Simulation summary

phonons at Γ and the response to a field (r2SCAN) run on ordered Sn0.5Ge0.5Te [R3m, no. 160] finished: relative permittivity ε_r (static, AMSET input) = 23.6, effective polar-mode energy E_po = 20 meV
r2SCAN's bands fitted to HSE06's (with spin-orbit coupling) run on GeSbTe3 [Pc] finished: E_g of the adopted band structure in HSE06 with spin-orbit interaction = 1.57 eV
DFT-r2SCAN run on FeZn3 [Pm-3m] finished: magnetization M = 0.56 μB per atom
DFT-HSE06 run on AgAl3As2Se2 [P-4m2, no. 115] finished: κ_L along the highest-κ_L direction (BTE, HSE06, 300 K) = 4.17 W/(m·K)
G0W0 with spin-orbit coupling run on bismuth chloride [R-3c, no. 167] finished: theoretical bandgap energy = 2.65 eV
DFT-r2SCAN run on ordered Mg0.5Zn0.5O [P-4m2, no. 115] finished: G-modulus = 46 GPa, tensile modulus = 124 GPa
r2SCAN+U run on CuMnF6 [P-1, no. 2] finished: magnetization M = 0.00 μB per atom
r2SCAN+U run on iron(II) oxide [I-4m2, no. 119] finished: cell volume per atom = 12.0 Å^3/atom; vs lab value: FeO (R-3m): volume 10.05 Å³/atom (10 K, diffraction)
DFT-r2SCAN run on Mg3Ta3W2Au4 [P4/mmm, no. 123] finished: cell volume per atom = 17.4 Å^3/atom
r2SCAN+rVV10 run on MoAs2Te2 [P3m1] finished: density = 6.42 g/cm³, ΔE vs. competing phases = 13 meV/atom, cohesive energy = 3.58 eV per atom
DFT-HSE06 run on Tl2Mg8Te9 [Pm-3m, no. 221] finished: theoretical bandgap energy = 2.84 eV
a learned potential, quasi-harmonic to first order, on a structure that the potential relaxed and DFT didn't run on beryllium silicate [R-3, no. 148] finished: thermal expansion coefficient along the c axis at room temperature from a machine-learned potential = 3.4 ppm/K; vs lab value: linear thermal expansion coefficient 6.4 10⁻⁶/K (phenakite, along c, 298 to 963 K)
DFT-r2SCAN run on takedaite (calcium orthoborate) finished: G-modulus = 39 GPa, tensile modulus = 102 GPa
r2SCAN+rVV10 run on Ba3As [C2/m, no. 12] finished: ħω_p,a = 0.59 eV, b-axis plasma energy ħω_p = 0.41 eV, Drude plasma frequency for E ∥ c = 0.53 eV, maximum directional plasma frequency ω_p,max = 0.62 eV
r2SCAN+rVV10 run on Ga5SbTe2 [I-42m, no. 121] finished: cell volume per atom = 28.1 Å^3/atom
DFT-r2SCAN run on Be2BO2(BO3) [Ima2], temperature: 300 finished: c-axis κ_lat at room temperature from first-principles Boltzmann transport (r²SCAN) = 28.47 W/(m·K)